Simulation summary

CaMg2Sb2 in P-3m1, no. 164, (0001) slab, 22.4 Å slab by DFT (PBE) -> electron affinity 2.42 eV
LaScTe, (100) film, ≈9-Å-thick layer, indices in the ordered crystal's lattice basis by DFT (r2SCAN) -> mean density of states in a window of roughly ±0.2 eV centred on E_F 0.915 states/eV per atom
SnGe3 in R3m, no. 160, (11-20) slab, slab thickness 8.5 Å, H-passivated by r2SCAN+rVV10 -> ionisation energy 4.66 eV
La2AuCuSe4 in Pma2, no. 28 by DFT (PBEsol) -> atomic volume 23.3 A^3/atom
SiGe5C2 in P-42m by GFN1-xTB (tight binding) -> mean density of states in a window of roughly ±0.4 eV centred on E_F 0.097 states/eV per atom
CsGeI3 in R3m, no. 160 by DFT (r2SCAN) -> a 8.443 Å, lattice constant c 10.83 Å, crystallographic density D_x 4.369 g/cc, average nearest-neighbor distance ⟨d_NN⟩ 3.045 Å, mean interatomic distance between cesium and its 12 nearest neighbouring atoms 4.289 Å [observed: a = 8.358, c = 10.61 Å (293 K, diffraction)]
PtS2 in P-3m1, sheet, 1 layer by DFT (PBE) -> ionisation energy 6.35 eV
In5Al3P7As in Cm, no. 8, Pb substitutional on In (site 1 of 4), 20% Pb substitution by mBJ (remark: doubtful: the moment doesn't fit the electron count, so bands are partly filled on this k-mesh) -> M_tot per cell 0.500 μB, largest atomic spin magnetic moment 0.061 μB